First-principles data

When Ga2Ge2Te5 (P-3m1) is calculated with rVV10 (remark: without LO-TO splitting), the maximum zone-center phonon frequency (no LO-TO splitting) is 163 cm-1.
When CaBa3P2O (P4/mmm, #123) is calculated with PET-OMat-S (machine-learned potential) (remark: without LO-TO splitting), the maximum zone-center phonon frequency (no LO-TO splitting) is 317 cm-1.
We ran GGA-PBEsol on Ir2Si (P63/mmc, #194) (at p = 5 GPa) (remark: without LO-TO splitting) and found that its maximum zone-center phonon frequency (no LO-TO splitting) is 377 cm-1.
We ran PET-OMAD-S (machine-learned potential) on ZnCdAsI (R3m, #160) (biaxially strained by -3% in the (0001) plane) (remark: without LO-TO splitting) and found that its maximum zone-center phonon frequency (no LO-TO splitting) is 264 cm-1.
When HgCdSSe (R3m, #160) (at p = 1 GPa) is calculated with Stillinger-Weber (force field) (remark: without LO-TO splitting), the maximum zone-center phonon frequency (no LO-TO splitting) is 362 cm-1.
When SiIn (Fm-3m, #225) is calculated with r²SCAN (remark: without LO-TO splitting), the maximum zone-center phonon frequency (no LO-TO splitting) is 206 cm-1.
We ran GGA-PBEsol on delta-SnAu (P63/mmc, #194) (-1% strain applied along the [11-20] axis) (remark: without LO-TO splitting) and found that its maximum zone-center phonon frequency (no LO-TO splitting) is 161 cm-1.
We ran rVV10 on GeBiSb3S7 (P3m1, #156) (remark: without LO-TO splitting) and found that its maximum zone-center phonon frequency (no LO-TO splitting) is 266 cm-1.
When Zn13Mg (Fm-3c, #226) is calculated with SevenNet-l3i5 (machine-learned potential) (remark: without LO-TO splitting), the maximum zone-center phonon frequency (no LO-TO splitting) is 202 cm-1.
When PbCsBr2Cl (P4/mmm, #123) ((110) plane strained biaxially by +2%, remaining dimensions unchanged) is calculated with AM05 (remark: without LO-TO splitting), the maximum zone-center phonon frequency (no LO-TO splitting) is 101 cm-1.
We ran LDA on GaAgO2 (P3m1, #156) (remark: without LO-TO splitting) and found that its maximum zone-center phonon frequency (no LO-TO splitting) is 745 cm-1. In experiments on GaAgO2 (3-layer polytype, R-3m), the highest zone-centre phonon is 674 cm⁻¹ (powder, Raman).
When Zn3SeTe2 (I-4m2, #119) is calculated with Stillinger-Weber (force field) (remark: without LO-TO splitting), the maximum zone-center phonon frequency (no LO-TO splitting) is 308 cm-1.
When α-Zr (P63/mmc, #194) is calculated with SevenNet-0 (machine-learned potential) (remark: without LO-TO splitting), the maximum zone-center phonon frequency (no LO-TO splitting) is 100 cm-1.
When NbZrPb2O6 (R3m, #160) is calculated with SevenNet-0 (machine-learned potential) (remark: without LO-TO splitting), the maximum zone-center phonon frequency (no LO-TO splitting) is 671 cm-1.
When SnZnAu2Se4 (I-42m, #121) is calculated with PET-OMat-S (machine-learned potential) (remark: without LO-TO splitting), the maximum zone-center phonon frequency (no LO-TO splitting) is 193 cm-1.
When WTiNb2O8 (Cm, #8) is calculated with PET-OMat-S (machine-learned potential) (remark: doubtful: it relaxed to a cell whose proportions differ from the given one's by over 8%; without LO-TO splitting), the maximum zone-center phonon frequency (no LO-TO splitting) is 837 cm-1.
We ran MACE-MPA-0 (machine-learned potential) on Na2SO (P31m, #157) (remark: without LO-TO splitting) and found that its maximum zone-center phonon frequency (no LO-TO splitting) is 671 cm-1.
We ran MACE-MPA-0+D3(BJ) (machine-learned potential) on YSi2NbO8 (I-4m2, #119) (remark: without LO-TO splitting) and found that its maximum zone-center phonon frequency (no LO-TO splitting) is 1014 cm-1.
We ran r²SCAN on anti-CdCl2-type Cs2O (R-3m, #166) ((0001) plane strained biaxially by +2.4%, remaining dimensions unchanged) (remark: without LO-TO splitting) and found that its maximum zone-center phonon frequency (no LO-TO splitting) is 266 cm-1.
We ran LDA on hexagonal CdTe (remark: without LO-TO splitting) and found that its maximum zone-center phonon frequency (no LO-TO splitting) is 153 cm-1. In experiments on CdTe (F-43m), the highest zone-centre phonon is 141 cm⁻¹ (Raman scattering).
We ran GGA-PBEsol on TiZrPbSrO6 (Pmm2, #25) (remark: without LO-TO splitting) and found that its maximum zone-center phonon frequency (no LO-TO splitting) is 785 cm-1.
When GeSnO3 (Amm2) is calculated with PET-OMat-S (machine-learned potential) (remark: without LO-TO splitting), the maximum zone-center phonon frequency (no LO-TO splitting) is 662 cm-1.
We ran SevenNet-l3i5 (machine-learned potential) on LaLuAl2O6 (P4/mmm) (remark: without LO-TO splitting) and found that its maximum zone-center phonon frequency (no LO-TO splitting) is 822 cm-1.
We ran LDA on pyrite-type MgTe2 (biaxially strained by +1.5% in the (111) plane) (remark: without LO-TO splitting) and found that its maximum zone-center phonon frequency (no LO-TO splitting) is 233 cm-1.